BaSr₃Zr₂S₄Te₄ (Amm2, No. 38) by N12 => volume per atom 29 Å³/atom
Sr₂Ag₆In (P3̄m1, No. 164) by PET-OMAD-S (machine-learned potential) => volume per atom 22 Å³/atom
La₂Ir₂Pt₄Zn (C2/m, No. 12) by PET-OMAD-S (machine-learned potential) => volume per atom 18 Å³/atom
Tl₂ZnSnS₄ (C2, No. 5) by r2SCAN => volume per atom 27 Å³/atom
CaMnReO₈ (Cm, No. 8) by r²SCAN+rVV10 => volume per atom 15 Å³/atom
Ni₂AuAgPb₄ (P2/m, No. 10) by r2SCAN => volume per atom 22 Å³/atom
GeAs₂Te₄ (R3̄m, No. 166) by LDA => volume per atom 26 Å³/atom
CaCuBi (P6₃mc, No. 186) by r2SCAN (remark: doubtful: it relaxed to a cell whose proportions differ from the given one's by over 8%) => volume per atom 25 Å³/atom
ZrW₂Cr₂MoN₆ (P312, No. 149) by MS-PBEl => volume per atom 10 Å³/atom
CsAgS₃ (C2/c, No. 15) by r²SCAN+D3(BJ) => volume per atom 27 Å³/atom
TeSePtS₆ (Cm, No. 8) by rev-vdW-DF2 (remark: doubtful: it relaxed to a cell whose proportions differ from the given one's by over 8%) => volume per atom 22 Å³/atom
CaMg₄NbO₆ (C2/m, No. 12) by PBEsol => volume per atom 10 Å³/atom
AuF₂ (Cmce, No. 64) by vdW-DF3-opt2 => volume per atom 16 Å³/atom
Mg₂Hg₂SeTe₃ (Pm, No. 6) by LAK => volume per atom 34 Å³/atom
Cr2TeO6 (P42/mnm) by r2SCAN => volume per atom 10 Å³/atom; vs observed: volume 10.35 Å³/atom (diffraction)
HfVSi (Fmmm, No. 69) by r2SCAN => volume per atom 16 Å³/atom